Simulation summary

| Compound | Space group | Case | experiment | Theory | Remark | Cell volume per atom [Å^3/atom] |
|---|---|---|---|---|---|---|
| Sr2LaTaO6 | R-3 | - | - | HSE06 | - | 15 |
| AgCd2AlSe4 | P1 | P1 order with 54% unlike pairs | - | PET-OMat-S (machine-learned potential) | - | 28 |
| Ge4Si7C | P3m1 | -1.5% (0001) biaxial strain | - | HISS | - | 19 |
| Si2CP4 | Aea2 | - | - | r2SCAN | - | 21 |
| La3RuGa2Zn3 | P-62m | - | - | SOGGA | - | 21 |
| La2MnZnAs2S2 | P-4m2 | +1% (100) biaxial strain | - | PBEsol | - | 22 |
| C10H8Br2F2N2Pt | P-1 | at p = 0.5 GPa | - | PET-MAD-S 1.6+D3(BJ) (machine-learned potential) | - | 12 |
| strontium orthovanadate (Sr3V2O8) | R-3m | +3% (0001) biaxial strain | unstrained Sr3V2O8 (R-3m): volume = 14.10 Å³/atom (diffraction) | HSE06 | - | 15 |
| KBa2PtO6 | P4/mmm | - | - | SevenNet-0 (machine-learned potential) | - | 16 |
| CSi5 | R32 | - | - | PET-OMat-S (machine-learned potential) | - | 16 |
| Rh2CoAl4 | P4/mmm | - | - | HSE06 | - | 14 |
| Ni2Mn | P-3m1 | - | - | LDA | not the ground state | 10 |
| RbIBr6 | R-3m | - | - | LAK | doubtful: it relaxed to a cell whose proportions differ from the given one's by over 8% | 39 |
| PdCuPSeS | Cmc21 | - | - | r2SCAN | - | 18 |
| Li3YBi2 | P-3m1 | - | - | r2SCAN | - | 23 |
| AgCuGa2Te3Se | Pc | - | - | PBEsol | - | 27 |